Compound & Symmetry & System & experiment & Functional & Result \\
\hline
RbK2CuS2 & C2/c & - & - & r²SCAN+rVV10 & volumetric mass density 2.60 g/cc; decomposition energy (negative if stable) 0 meV/atom; cohesive energy (E$_{coh}$) 3.23 eV per atom \\
ZnSiN2 & I-42d & temperature: 300, carriers: electrons, doping: 19 & - & phonons at Γ and the response to a field (r²SCAN+rVV10) & ε$_s$ (AMSET input) 9.1; effective energy of the polar optical phonons 81 meV \\
Th$_2$OsC$_2$ & No. 139 & - & - & vdW-DF3-opt2 & volumetric mass density 12.45 g/cc; DOS at the Fermi level 0.495 per eV per atom \\
LuGe & No. 63 & - & - & DFT-PBEsol & phonon-limited resistivity along the most conductive direction at room temperature 10.83 μΩ-cm; resistivity anisotropy ρ$_{max}$/ρ$_{min}$ 6.11; electron-phonon resistivity at 77 K in the Ziman approximation 3.67 μΩ-cm; phonon-limited (1/ρ)(dρ/dT) at room temperature 0.36 % per K; Drude relaxation time at room temperature 13.0 fs; ħω_p (PBEsol) 4.17 eV \\
NaCd(NO2)3 & R3 & - & - & DFT-r2SCAN & magnetic moment per atom 0.00 μ_B/atom \\
Ba$_4$SbTe$_2$F$_7$ & No. 160 & - & - & r²SCAN with spin-orbit coupling & r2SCAN VBM valley splitting 122 meV \\
LiF & No. 123 & - & LiF (Fm-3m): static permittivity = 9.27 (293 K, at 1 MHz) & DFT-r2SCAN & static relative permittivity 4.4 \\
Sr2Rh5B4 & Fmmm & - & - & DFT-PBEsol & logarithmically averaged phonon energy ħω_log 28.0 meV; London penetration depth λ$_L$ in the clean limit 75 nm; intrinsic coherence length ξ$_0$ 65 nm; spread of SC gap Δ(k) over the FS 103 %; λ⟨ω²⟩ 906 meV² \\
KMoAsO$_6$ & No. 149 & gap: G0W0, wavelength: 589, thickness: 500 & - & r²SCAN with independent particles and G0W0's gap, at long wavelengths & zero-frequency IPA refractive index n(0) 1.97; Δn(ω→0) in the IPA 0.187 \\
Pt$_7$Ga & No. 225 & - & - & isotropic Eliashberg theory in r²SCAN & isotropic Eliashberg T$_c$ (r2SCAN) 1.5 K \\
Os$_2$TiAl & No. 225 & - & - & DFT-r2SCAN & electrical resistivity due to phonon scattering at room temperature in the direction of highest conductivity, calculated with r²SCAN 16.63 μΩ-cm; r2SCAN electrical resistivity anisotropy ratio (max/min) 1; electrical resistivity due to phonon scattering at 77 K, calculated with Ziman's formula and the r2SCAN functional 2.31 μΩ-cm; temperature coefficient of resistivity (TCR) due to electron-phonon scattering at room temperature, calculated with r2SCAN 0.37 % per K; Drude relaxation time at room temperature 12.8 fs; unscreened plasma frequency ω$_p$ from the r²SCAN functional 4.79 eV \\
PdPtS$_3$ & No. 11 & - & - & a learned potential, on a structure that the potential relaxed and DFT didn't & equilibrium volume V$_0$ from ML force field relaxation only (no DFT relaxation) 18.20 Å^3/atom; energy of formation ΔE$_f$ from a machine-learned interatomic potential at the geometry optimized with that potential rather than DFT -0.251 eV per atom; ΔE$_{MLIP}$ vs. competing phases (MLIP-relaxed, not DFT-relaxed) 161 meV/atom \\
Rb2NiF6 & Fm-3m & - & - & r²SCAN+rVV10 with independent particles and r²SCAN+rVV10's gap, where absorption reaches 1 per μm & optical absorption edge taken at α = 1 μm⁻¹ 2.80 eV \\
fluorite-type PtAl2 & Fm-3m & - & - & time-dependent r²SCAN & main peak position of the TDDFT energy-loss function 18.6 eV \\
KNa2VO4 & I-42m & - & - & DFT-r2SCAN & heat of formation -2.36 eV per atom \\
PbAl$_2$S$_4$ & No. 82 & - & - & r²SCAN+rVV10 & maximum zone-center phonon frequency without the nonanalytic correction 464 1/cm; position of the strongest Raman peak between 120 and 400 cm⁻¹ 162 1/cm; differential Raman cross-section per unit volume of the most intense peak between 120 and 400 cm⁻¹ 623.8 10⁻⁹ per cm and steradian; combined scattering efficiency of all Raman peaks from 120 to 400 cm⁻¹ (longitudinal optical phonons omitted) 1386.4 10⁻⁹ per cm and steradian; integrated intensity of the strongest Raman peak between 120 and 400 cm⁻¹ relative to the whole spectrum 23 % \\
LiBeScN2 & P3m1 & - & - & DFT-r2SCAN & average electron effective mass 0.86 m_0 \\
SrV$_2$O$_6$ & No. 12 & - & - & DFT-r2SCAN & electronic dielectric permittivity ε$_{el}$ (r2SCAN meta-GGA) 3.57 \\
SbF3 & Aea2 & - & - & an optimally tuned hybrid (PBE-based, with a spin-orbit correction) & theoretical band gap indirectness (E$_{dir}$ − E$_g$) from the optimally tuned hybrid 0.42 eV \\
Rb$_2$Hg$_3$Sn$_2$F$_{12}$ & No. 12 & - & - & an optimally tuned hybrid (PBE-based, with a spin-orbit correction) & theoretical band gap indirectness (E$_{dir}$ − E$_g$) from the optimally tuned hybrid 0.05 eV \\
La$_{10}$Dy$_2$Al$_3$Sn & No. 6 & - & - & r²SCAN with the coupling to phonons & Sommerfeld constant γ from r2SCAN 47.70 mJ/(mol K²) \\
HgMnCl4 & R-3m & - & - & r²SCAN+U+rVV10 & electron density-of-states effective mass 0.45 m_0; minimum CB to CB+1 separation ΔE$_{min}$ around the CBM 1.74 eV; lightest principal electron mass 0.54 m_0; electron effective mass in the heaviest direction 1.13 m_0; energy separation to the next conduction band at the CBM 2.48 eV; hole DOS mass 4.05 m_0 \\
SrTl$_2$Al$_2$ & No. 139 & - & - & r²SCAN+rVV10 & magnetic moment per atom 0.00 μ_B/atom \\
Pb$_2$SiS$_4$ & No. 72 & - & Pb2SiS4 (P21/c): volume = 24.43 Å³/atom (diffraction) & DFT-r2SCAN & cell volume per atom 29.4 Å^3/atom \\